Simulation summary

r²SCAN predicts that CaFeO4 in I-4 (on the lattice of CaRuO4) has a lowest optical phonon at the zone centre (negative if imaginary) of 125.7 cm⁻¹.

MACE-MPA-0 (machine-learned potential) gives Mo4AlC2As in P-6m2 a bulk modulus of 188 GPa.

GGA-PBEsol gives SnSi5 in P2/m, #10 a bulk modulus of 81 GPa.

DFT-LDA predicts that BN in P63/mmc (started as NiAs type) has a calculated smallest direct gap of 5.433 eV. Experiment gives BN (hexagonal (h-BN), P63/mmc) a smallest direct gap of 6.45 eV (film, doped, 300 K, photocurrent excitation spectroscopy).

DFT-LDA predicts that AlGaLi2O4 in I-4, #82 (remark: without LO-TO splitting) has a highest zone-center phonon of 737 cm⁻¹.

HISS predicts that Ti2Co in I4/mmm (at 4 GPa) has a calculated band gap of 0.00 eV. Experimentally, Ti2Co (Fd-3m) at ambient pressure has a band gap of 0 eV (a metal, no gap).

DFT-LDA predicts that Li2Mg2AsP in P-4m2 (1 + 1 superlattice) has a volume of 18.0 Å³ per atom.

r²SCAN predicts that AlMgCu6 in P-6m2, #187 (using the Cu6ZnAl cell parameters) has a mean distance to the nearest neighbour of 2.533 Å and a mean distance from the Mg site to its 12 nearest neighbours of 2.581 Å.

vdW-DF gives Ta2SrBa3S9 in P-3m1, #164 an electron effective mass of 0.36 electron masses.

r²SCAN gives Ir5Co in P4/mmm a density of states within about 0.4 eV of the Fermi level of 0.980 states/eV per atom, a spin polarisation near the Fermi level of -7.35 %, a highest zone-centre vibration of the computed cell of 242.6 cm⁻¹ and a largest spin moment on one atom of 1.878 μB.

PET-OMat-S (machine-learned potential) predicts that Ti2NiH2 in I4/mmm has a volume of 9.7 Å³ per atom.

rVV10 gives WZr2C2 in R3m, #160 (remark: doubtful: it includes the strain energy of another functional's geometry) a formation energy of -0.54 eV per atom.

optPBE-vdW gives Mg4TaPN6 in Cm a hole mass (harmonic mean over directions) of 1.717 m_e.

GGA-PBEsol gives GdOF in R-3m a volume of 13.6 Å³ per atom.

TASK gives TlNO3 in R3m, #160 (remark: doubtful) an electron effective mass of 2.58 electron masses.

r²SCAN gives BaPt4Cd in F-43m (+2% biaxial strain in the (001) plane, other dimensions held) a mean distance to the nearest neighbour of 2.911 Å, a shortest distance from Ba to its first shell of neighbours of 3.247 Å and a longest distance from Ba to its first shell of neighbours of 3.411 Å.

r2SCAN+rVV10 gives GeTe in P3m1, #156 a lowest optical phonon at the zone centre (negative if imaginary) of 165.6 cm⁻¹.

PET-OMAD-S (machine-learned potential) gives Zn2CdMgTeSe3 in Cm, #8 a formation energy of -0.69 eV per atom.

optB88-vdW predicts that Al2GaB2N5 in Cm, #8 (remark: doubtful) has a hole mass (harmonic mean over directions) of 0.833 m_e.

PET-OMAD-S (machine-learned potential) predicts that In6NP2As3 in P3m1, #156 (remark: without LO-TO splitting) has a highest zone-center phonon of 500 cm⁻¹.

optPBE-vdW gives MgRb2GeO4 in I-4, #82 a hole mass (harmonic mean over directions) of 2.591 m_e, a shear modulus (Hill average) of 24.85 GPa, a Young's modulus (Hill average) of 65.15 GPa, an elastic constant C11 of 120.2 GPa, an elastic constant C12 of 27.45 GPa and an elastic constant C13 of 45.92 GPa.

HSE06+D3 predicts that orthorhombic SiS2 has a calculated band gap of 4.05 eV.

HSE06+D3 predicts that Li2TeIBr5 in Cm, #8 (ε_[100] = -2%, uniaxial) has a volume of 29.6 Å³ per atom.

PET-MAD-S 1.6 (machine-learned potential) gives ZnAgCuPt in P4mm, #99 a bulk modulus of 127 GPa.

r²SCAN gives Li3H3ICl2Br3 in Cm, #8 a static dielectric constant of 4.8.

DFT-LDA predicts that InSr3O in Pm-3m, #221 (remark: without LO-TO splitting) has a highest zone-center phonon of 250 cm⁻¹.

r²SCAN predicts that Ga2Al2LuN5 in R3m, #160 has a density of 6.094 g/cm³, a mean distance to the nearest neighbour of 1.940 Å, a lattice constant a of 3.216 Å, a lattice constant c of 40.01 Å and a mean distance from the Lu site to its 4 nearest neighbours of 2.126 Å.

GGA-PBEsol predicts that SnRhCoMn in Pmmm, #47 has a magnetic moment of 1.21 μB per atom. In experiments on SnRhCoMn (F-43m), the saturation moment per atom is 1.208 μB (5 K, SQUID magnetometry).

MVS predicts that YInSe2 in Amm2 has a hole mass (harmonic mean over directions) of 0.091 m_e.

revTPSS predicts that GaNaSiO4 in I-4, #82 has an electron effective mass of 0.46 electron masses.

r²SCAN predicts that Li4RbCsSb2 in Pmm2, #25 has a volume of 31.0 Å³ per atom.

r²SCAN predicts that Cu4Zr2Si3Ge in Amm2, #38 has a highest zone-centre vibration of the computed cell of 518.8 cm⁻¹ and an energy of mixing from ZrCu2Si2 and ZrCu2Ge2 in the I4/mmm structure of 2.378 meV/atom.